Q: What does HSE give for magnesium acetylide (P4_2/mnm, #136) (+1% biaxial strain parallel to (001), zero out-of-plane strain)?
A: The calculated minimum direct band gap is 4.089 eV.

Task: estimate the DD-RSH-CAM result for Na2LaTlI6 (R3) (at 1 GPa).
Answer: calculated minimum direct band gap 4.716 eV

Q: What does HSE give for Al3P2As (Pmn21)?
A: The calculated minimum direct band gap is 2.001 eV.

Task: estimate the evGW0@r2SCAN result for As3PSi2Zn2 (C2, #5).
Answer: calculated minimum direct band gap 1.778 eV

Q: What does DFT-LDA give for O3S3Sc4 (C2, #5) (fixed Ti4S3O3 cell)?
A: The calculated minimum direct band gap is 1.713 eV.

Task: estimate the HISS result for RbSTeY (R3m, #160).
Answer: calculated minimum direct band gap 3.252 eV, orientationally averaged effective hole mass (harmonic average) 0.438 m₀, Voigt–Reuss–Hill shear modulus 23.54 GPa, Hill-averaged Young's modulus 58.46 GPa, elastic modulus C11 74.20 GPa and elastic modulus C12 20.99 GPa

Q: What does HSE give for Hg3N4W (I-42m, #121)?
A: The calculated minimum direct band gap is 1.501 eV.

Q: What does SCAN give for MgO6Sc2Sn (R3, #146) (under 8 GPa)?
A: The calculated minimum direct band gap is 4.840 eV.

Q: What does B1WC give for Ba2ZnSeO6 (Fm-3m) (+2.4% biaxial strain in the (001) plane)?
A: The calculated minimum direct band gap is 1.272 eV, the E_strain is 4.827 meV atom⁻¹ and the mean biaxial stress (tension positive) is 2.589 GPa.

Q: What does evGW@r2SCAN give for Cl6In2NaY (R3, #146)?
A: The calculated minimum direct band gap is 6.526 eV.

Q: What does HSE06+D3(BJ) give for In4SSe2Te (Cm, #8) (-4.5% biaxial strain parallel to (100), zero out-of-plane strain)?
A: The calculated minimum direct band gap is 1.587 eV, the E_strain is 39.05 meV atom⁻¹ and the mean biaxial stress (tension positive) is -5.277 GPa.

Q: What does HSE give for BiCu2LaO2Te2 (P4mm, #99)?
A: The calculated minimum direct band gap is 0.758 eV.

Task: estimate the mBEEF result for AlGa3PSb3 (Cm, #8) (biaxially strained by -2% in the (010) plane).
Answer: calculated minimum direct band gap 0.384 eV

Task: estimate the rMS-RPBEl result for magnesium cyanamide (Pnma, #62) (under 3 GPa).
Answer: calculated minimum direct band gap 4.772 eV

Task: estimate the r2SCAN0 result for I2K4O (I4/mmm, #139).
Answer: calculated minimum direct band gap 3.534 eV

Task: estimate the HSE result for In6P3SbAs2 (Cm).
Answer: calculated minimum direct band gap 0.445 eV and orientationally averaged effective hole mass (harmonic average) 0.125 m₀

Task: estimate the HSE result for BeMg4S5 (I-4m2, #119).
Answer: calculated minimum direct band gap 4.565 eV

Q: What does HSE give for B2CS (I-42d, #122)?
A: The calculated minimum direct band gap is 2.217 eV.

Q: What does HSE give for B3Ga5P8 (R3m, #160)?
A: The calculated minimum direct band gap is 1.770 eV.

Task: estimate the HSE result for La4O12Ti3 (R-3, #148) (biaxially strained by -1.2% in the (11-20) plane).
Answer: calculated minimum direct band gap 4.474 eV
As measured, unstrained La4O12Ti3 (R-3) has a band gap of 3.95 eV (powder, diffuse reflectance onset).

Q: What does HISS give for Sr2Sb2O5 (C2/m)?
A: The calculated minimum direct band gap is 3.331 eV and the orientationally averaged effective hole mass (harmonic average) is 0.610 m₀.

Task: estimate the rVV10 result for helium (Pm-3n, #223).
Answer: calculated minimum direct band gap 17.80 eV

Q: What does HISS give for CdCuS3Sc (Cm, #8)?
A: The calculated minimum direct band gap is 3.062 eV.

Q: What does r²SCAN give for CuInS4Si (I-4, #82) (biaxially strained by -1% in the (001) plane)?
A: The calculated minimum direct band gap is 1.926 eV.